Mg2AlNbO6 (space group Fm-3m); DFT (PBEsol); mean electron mass 0.31 m_e
FeMg6Ge2 (space group P-62m); DFT (PBEsol); volume 18.3 Å³/atom
AsBiTe3 (space group R3m); HSE06+D3; density 7.215 g/cm³; mean distance to the nearest neighbour 2.941 Å; lattice constant a 4.195 Å; lattice constant c 30.21 Å; mean distance from the Te site to its first shell of neighbours 3.018 Å
Rh (space group R-3m), at 6 GPa; DFT (r2SCAN); volume 13.5 Å³/atom; vs lab value: Rh (Fm-3m) at ambient pressure: volume 13.75 Å³/atom (diffraction)
Co2FeHf3 (space group P-3m1), strained +2.25% in shear between [11-20] and [1-100]; DFT (PBEsol); density of states within about 0.4 eV of the Fermi level 0.785 states/eV per atom; spin polarisation near the Fermi level 9.00 %; largest spin moment on one atom 0.828 μB; energy relative to the unstrained cell 1.610 meV/atom; shear stress 1.508 GPa
monoclinic diarsenic tritelluride, -2.4% biaxial strain parallel to (100); B1WC; theoretical band gap 0.87 eV; vs lab value: unstrained As2Te3 (C2/m): band gap 1.0 eV (298 K)
Ga2Ge2S5 (space group P-3m1), (0001) plane strained biaxially by -3.6%, remaining dimensions unchanged; hybrid DFT (HSE06); theoretical band gap 0.00 eV
Mo3Se3Te5W (space group P3m1); HSE03; theoretical smallest direct gap 1.015 eV
Hf5Te4 (space group I4/m); DFT (PBEsol); density of states within about 0.2 eV of the Fermi level 0.528 states/eV per atom
Li8Ag (space group I4/mmm); PET-OMAD-S (machine-learned potential); elastic constant C44 13.80 GPa; Poisson's ratio (Hill average) 0.308; longitudinal speed of sound in a polycrystal 4.193 km/s; transverse speed of sound in a polycrystal 2.209 km/s; elastic Debye temperature 279.4 K
Fe2NiRu6Sc3 (space group R-3m); DFT (PBEsol); volume 14.9 Å³/atom
Mg2O7SrTi2 (space group Cm), Cm configuration, 50% heteroatomic pairs; DFT (PBEsol) (remark: doubtful: it relaxed to a cell whose proportions differ from the given one's by over 8%); mean electron mass 1.13 m_e
AgAu (space group I4_1/amd), initial space group I41/amd; BEEF-vdW; elastic Debye temperature 170.6 K
Fe3Mn (space group Pmmn); MEAM (force field); bulk modulus 154 GPa
C8H8N2S2 (space group C2/c), pressurized to 3 GPa; r2SCAN+D3(BJ); volume 9.2 Å³/atom
CoTi (space group Pm-3m), uniaxial strain ε = -3.6% along [111]; HSE12s (remark: doubtful); density of states within about 0.2 eV of the Fermi level 0.325 states/eV per atom; spin polarisation near the Fermi level 47.88 %; largest spin moment on one atom 1.775 μB